Calculated properties

formula, space group, case, theory, remark, result, observed
Al4N3As, Pmm2, -, PBE, -, formation enthalpy -0.92 eV per atom, -
LaIr3GeSi, P6/mmm, -, PW91, doubtful: it includes the strain energy of another functional's geometry, energy relative to the P-6m2 ordering -11.52 meV per atom, -
VMo3N4, "P-3m1, #164", -, PET-OMat-S (machine-learned potential), -, VRH shear modulus G 213.8 GPa; VRH Young's modulus 532.6 GPa; second-order elastic constant C11 588.2 GPa; second-order elastic constant C12 212.6 GPa; second-order elastic constant C13 202.7 GPa; second-order elastic constant C33 743.2 GPa, -
WTiO4, "Cmmm, #65", -, PET-MAD-S 1.6 (machine-learned potential), -, V/N 10.8 A^3/atom, -
spinel LiV2O4, -, +1.5% (001) biaxial strain, CHGNet 0.3.0 (machine-learned potential), -, strain energy per atom -0.228 meV per atom; mean biaxial stress (tension positive) 0.370 GPa, -
8H-SiC, -, P63mc starting geometry (form 1), WC, -, calculated electronic band gap 1.70 eV, "band gap = 2.86 eV (8H, indirect, exciton gap)"
Cd2HgS2Se, "P3m1, #156", -, PBE+D3(BJ), -, lowest q = 0 optical phonon frequency ν_opt (minus sign if imaginary) 24.06 1/cm, -
Zr2VN3, "P-3m1, #164", -, PBE, doubtful, formation enthalpy -1.45 eV per atom, -
Sr2ZrSnO6, Amm2, -, PBEsol, -, "D_calc 5.795 g/cm^3; average nearest-neighbor distance ⟨dNN⟩ 2.188 Å; cell length a 8.155 Å; cell length b 5.813 Å; unit-cell edge length c 5.817 Å; ⟨dNN⟩ (Sn site, 4-fold coordination) 2.033 Å", -
Cs2SnGeI6, "P4/m, #83", -, PBE, -, calculated electronic band gap 0.19 eV, "Cs2SnGeI6 (alloy, R3m): band gap = 1.5 eV (film, optical absorption)"
Cd2ZnF6, "Immm, #71", P = 3 GPa, PBEsol, -, CBM effective mass 0.37 m0, -
InGaNAs, "P3m1, #156", -, PBE+D3(BJ), -, formation enthalpy -0.01 eV per atom, -
MgCd2HgTe4, "Pm, #6", -, LDA, -, lowest q = 0 optical phonon frequency ν_opt (minus sign if imaginary) 22.03 1/cm, -
LuScAl2O6, "P2_1/c, #14", -, PBE, -, CBM effective mass 0.43 m0, -
Sn3GeO8, Immm, +0.5% biaxial strain in the (100) plane, r²SCAN, -, longest Ge bond length in the first coordination shell 1.978 Å; out-of-plane strain normal to (100) -0.331 %, -
AlLuO3, "C2/m, #12", -, MACE-MPA-0+D3(BJ) (machine-learned potential), -, formation enthalpy -3.38 eV per atom, -